Calculated properties

CrB-type ScSi (Cmcm) by HISS (remark: without LO-TO splitting) → highest-frequency Γ mode without LO–TO splitting 412 1/cm
27R-carborundum by MACE-MPA-0 (machine-learned potential) (remark: without LO-TO splitting) → highest-frequency Γ mode without LO–TO splitting 872 1/cm [expt.: SiC (3C (zinc blende), F-43m): highest zone-centre phonon = 797.5 cm⁻¹ (292 K, FTIR reflectance)]
In₂SSe₂ (Imm2) by DFT (r2SCAN) (remark: without LO-TO splitting) → highest-frequency Γ mode without LO–TO splitting 345 1/cm
Nb8Hf (I4/mmm) by DFT (PBEsol) (remark: without LO-TO splitting) → highest-frequency Γ mode without LO–TO splitting 217 1/cm
ZrPtPd₂ (Cmcm) by MACE-MPA-0 (machine-learned potential) (remark: without LO-TO splitting) → highest-frequency Γ mode without LO–TO splitting 189 1/cm
Ba₂PtCu (Amm2) by MACE-MPA-0 (machine-learned potential) (remark: without LO-TO splitting) → highest-frequency Γ mode without LO–TO splitting 127 1/cm
K₂LiIrBr₆ (P-3m1) by rev-vdW-DF2 (remark: without LO-TO splitting) → highest-frequency Γ mode without LO–TO splitting 297 1/cm
In₂Al₂SbAs₃ (P-4m2), +1.5% strain applied along the [001] axis by hybrid DFT (HSE06) (remark: without LO-TO splitting) → highest-frequency Γ mode without LO–TO splitting 359 1/cm